Computed values

Calculations on anatase (titania) with GFN1-xTB (tight binding) (remark: without LO-TO splitting) yield an ω_max(Γ) of 536 cm^-1. Experiment gives it a highest zone-centre phonon of 639 cm⁻¹ (anatase, powder, Raman).
With GGA-PBE, we obtain for B2 RuZr (space group Pm-3m) a near-Fermi-level density of states (DOS, window half-width ≈ 0.2 eV) of 0.303 states/eV per atom and a mean Fermi speed of 5.999 10⁵ m/s.
Calculations on Al3 Cr1 O6 (space group R3) (at 3 GPa) with GGA-PBE (remark: doubtful) yield a hole effective mass m_h* harmonically averaged over directions of 5.838 m_0.
With SevenNet-0 (machine-learned potential), we obtain for As2 Cr1 K1 O7 (space group C2) (-4.5% biaxial strain in the (001) plane, other dimensions held) a total energy per atom referenced to zero strain of 25.45 meV atom⁻¹ and a ⟨σ_∥⟩ (tension positive) of -5.223 GPa.
With GGA-PBEsol, we obtain for MoSiC2 (space group P3m1) (+1% biaxial strain in the (10-10) plane) (remark: doubtful: the average over energy may be far from the value at the Fermi level itself, and can even change the other way) a near-Fermi-level density of states (DOS, window half-width ≈ 0.2 eV) of 0.301 states/eV per atom.
With GGA-PBE, we obtain for As1 W1 (space group I4_1md) an E_f of 0.26 eV per atom.
With GGA-PBEsol, we obtain for a sheet of WMoS4 a theoretical band gap E_g of 1.71 eV.
With GGA-PBE, we obtain for ordered NaTa0.5Nb0.5O3 (space group Fm-3m) an E_f of -2.59 eV per atom.
Calculations on Se1 Sn1 Te1 (space group P6_3mc) with vdW-DF-C09 yield an atomic volume of 28.3 Å^3/atom.
Calculations on ordered Hf0.4Zr0.2Ti0.4N (space group I4/mmm) with GGA-PBE yield an atomic volume of 11.1 Å^3/atom.
Calculations on ordered CoNiGe0.5Si1.5 (space group Pm) (-1.5% biaxial strain in the (001) plane) with GGA-PBE yield an atomic volume of 12.1 Å^3/atom.
With LDA, we obtain for Mo1 Re1 S2 Te2 (space group P-6m2) (remark: doubtful: it includes the strain energy of another functional's geometry) an E_f of -0.34 eV per atom.
Calculations on F2 Lu1 O2 Y1 (space group R3m) with SevenNet-0 (machine-learned potential) yield a Voigt–Reuss–Hill shear modulus of 62.93 GPa, a Hill-averaged Young's modulus of 163.5 GPa, an elastic stiffness c11 of 231.3 GPa, an elastic stiffness c12 of 100.6 GPa, an elastic stiffness c13 of 94.43 GPa and an elastic stiffness c33 of 187.6 GPa.
Calculations on Nb3 O8 Zr1 (space group Pmm2) with r2SCAN+rVV10 yield a theoretical band gap E_g of 0.00 eV.
Calculations on M'-type yttrium tantalate with GGA-PBE yield a hole effective mass m_h* harmonically averaged over directions of 2.079 m_0.
With revPBE, we obtain for ordered AlAs0.5Sb0.5 (space group P-4m2) an atomic volume of 27.2 Å^3/atom.